C$_{2}$H$_{2}$N$_{6}$O$_{4}$ (space group P2$_{1}$/c), at 6 GPa; HSE06+D3(BJ); volume 9.0 Å³ per atom [measured: C2H2N6O4 (P21/c) at ambient pressure: volume 11.47 Å³/atom (293 K, diffraction)]
SnVHf$_{2}$ (space group P4/mmm); GGA-PBEsol; calculated band gap 0.00 eV
ScZr2Au3Al3 (space group Amm2); rSCAN; calculated band gap 0.00 eV
HgAgS (space group Ima2); r2SCAN+D3(BJ) (remark: doubtful: two programs disagree under rev-vdW-DF2); lattice constant b 8.034 Å; lattice constant c 9.767 Å
AgCaS$_{2}$ (space group P4/mmm); HSE06 hybrid DFT (remark: doubtful: it includes the strain energy of another functional's geometry); energy of formation -1.01 eV per atom
Sn$_{3}$Ag$_{2}$Au$_{4}$ (space group C2/m); TM; density of states within about 0.2 eV of the Fermi level 0.300 states/eV per atom
Zn$_{3}$HgCdSe$_{5}$ (space group Imm2), +2% biaxial strain in the (001) plane; mBJ; hole mass (harmonic mean over directions) 0.403 m_e
AlNaSe$_{2}$ (space group I$\bar{4}$2d); HSE12; calculated smallest direct gap 3.953 eV; hole mass (harmonic mean over directions) 0.593 m_e
Cu2Co2In3Sn (space group Pmm2); r2SCAN meta-GGA; net moment 0.34 μB per atom
Ti2Te3 (space group R-3); GGA-PBEsol; volume 23.8 Å³ per atom
CuPtF$_{4}$ (space group Immm), +3% uniaxial strain along [100]; PBEsol+DMFT; largest lasting moment of a d shell in the paramagnet 0.963 μB; largest instantaneous moment of a d shell 0.994 μB
C6H4S4 (space group P21/c), at 1.5 GPa; HSE06+D3(BJ); calculated smallest direct gap 2.017 eV
Tl$_{2}$ZnSnSe$_{4}$ (space group I$\bar{4}$2m, no. 121); HSE06 hybrid DFT; volume 28.0 Å³ per atom
ordered C$_{3}$Ge$_{1.5}$Si$_{2.5}$ (space group R3m); GGA-PBEsol; density of states within about 0.4 eV of the Fermi level 0.239 states/eV per atom
V3W2Al (space group P4/mmm); HISS+SOC; calculated band gap 0.00 eV
CuHg2AlTe4 (space group Pmn21), -3% uniaxial strain along [100]; r2SCAN meta-GGA; longest distance from Al to its first shell of neighbours 2.635 Å; mean transverse strain 0.884 %